Calculated properties

## SrPbCl$_4$ (R$\bar{3}$m), uniaxial [11$\bar{2}$0] strain of +4.5%
DFT (PBE) results
V/N: 29.6 A^3/atom

## MgCu$_3$S$_3$Se (Pm)
PET-MAD-S 1.6 (machine-learned potential) results
formation energy: -0.53 eV per atom

## Si$_2$GeO$_6$ (C222), biaxial ε$_∥$ = -2%, (001) plane
HSE06@PBE results
calculated band gap: 6.68 eV

## monoclinic CsHSO4
DFT (PBE) results
calculated band gap: 5.39 eV

## Ru$_5$Ir (R32), -3% [11$\bar{2}$0] uniaxial strain, lateral dimensions fixed
DFT (PBEsol) results
D(E) averaged from about 0.2 eV below to about 0.2 eV above E$_F$: 0.789 states/eV per atom
strain-induced change in total energy: 26.20 meV per atom
applied uniaxial stress (σ > 0 for tension): -21.57 GPa

## Y$_2$InGaO$_6$ (P$\bar{6}$m2)
DFT (PBEsol) results
formation energy: -2.74 eV per atom

## Cu3Au5 (I4/mmm), -1.6% uniaxial strain along [110]
DFT (PBEsol) results
lattice constant a: 5.586 Å
c-axis length: 7.700 Å
mass density: 16.25 g/cm^3
avg. NN distance r$_{NN}$: 2.744 Å
shortest Cu nearest-neighbour distance: 2.744 Å
largest Cu–ligand distance in the first coordination shell: 2.793 Å

## VPt3SSe7 (P3m1)
PET-OMat-S (machine-learned potential) results
remark: doubtful: it includes the strain energy of another functional's geometry
formation energy: -0.43 eV per atom

## ordered Zr$_{0.5}$Ti$_{0.5}$O$_2$ (Cmmm), biaxial ε$_∥$ = +1.6%, (100) plane
RPBE results
calculated lowest direct bandgap: 2.203 eV
experiment: unstrained Zr0.5Ti0.5O2 (alloy, Pbcn): band gap = 3.65 eV (diffuse reflectance at room temperature)

## PdCu$_2$O$_4$ (I4$_1$/a)
PET-MAD-S 1.6 (machine-learned potential) results
remark: without LO-TO splitting
ω$_{max}$(Γ): 643 cm^-1

## VReSTe$_3$ (P3m1), pressure: 3 GPa
r²SCAN+D3(BJ) results
calculated band gap: 0.00 eV

## FeCl$_2$, 2D sheet
r2SCAN meta-GGA results
D(E) averaged from about 0.2 eV below to about 0.2 eV above E$_F$: 0.751 states/eV per atom
spin polarization near E$_F$: -100 %
maximum local spin moment: 3.574 Bohr magnetons

## trigonal ordered AlTe0.25Se0.25S0.5 (#156), pressurized to 3 GPa
rVV10 results
min. optical phonon freq. at Γ (imag. as negative): 34.23 cm^-1

## Ba2MnFeO6 (P4/mmm)
PET-OMat-S (machine-learned potential) results
min. optical phonon freq. at Γ (imag. as negative): 102.8 cm^-1

## NbW$_2$MoSe$_8$ (P3m1), biaxial ε$_∥$ = -1.2%, (0001) plane
PBE+D3(BJ) results
lattice constant a: 3.275 Å
c-axis length: 25.50 Å
mass density: 8.333 g/cm^3
avg. NN distance r$_{NN}$: 2.541 Å
shortest Mo nearest-neighbour distance: 2.526 Å
largest Mo–ligand distance in the first coordination shell: 2.527 Å

## Al$_2$Ga$_2$P$_3$As (Pm)
GLLB-SC results
remark: doubtful
electron effective mass m*: 0.31 m_0